Formula & Space group & Functional & Enthalpy of formation [eV/atom] & lab value \\
\hline
orthorhombic hafnium titanate & Pbcn & r²SCAN & -3.53 & HfTiO4 (orthorhombic alpha-PbO2 type, disordered, Pbcn): formation enthalpy -2034 kJ/mol (powder, 298 K, oxide-melt solution calorimetry with tabulated oxide enthalpies) \\
monoclinic zinc platinum tin oxide (Zn$_{2}$Pt$_{2}$SnO$_{8}$) & Pm & r²SCAN & -1.21 & - \\
orthorhombic copper palladium oxide (CuPd$_{3}$O$_{4}$) & Pnnm & r2SCAN+U & -0.71 & - \\
LiLuF4 & P4/nbm & r²SCAN & -3.99 & - \\
ScGaS3 & P61 & r²SCAN & -1.43 & - \\
monoclinic nickel platinum silicide (NiPt$_{3}$Si$_{4}$) & P2$_{1}$/m & r²SCAN & -0.63 & - \\
rhombohedral magnesium zinc titanium oxide (MgZnTi$_{2}$O$_{6}$) & R3 & HSE06 & -2.81 & - \\
NiMnCr2O6 & R3 & r2SCAN+U & -1.99 & - \\
cubic copper scandium sulfide (CuSc$_{6}$S$_{8}$) & Fm$\bar{3}$m & r2SCAN+rVV10 & -1.98 & - \\
rhombohedral Ba$_{2}$NiTeO$_{6}$ & R$\bar{3}$m & r2SCAN+U & -2.20 & - \\
orthorhombic Ca$_{3}$P$_{2}$F$_{4}$ & Pmm2 & r²SCAN & -3.08 & - \\
cubic Sc-Ru-Sn compound Sc$_{3}$Ru$_{4}$Sn & Im$\bar{3}$m & PBEsol & -0.53 & - \\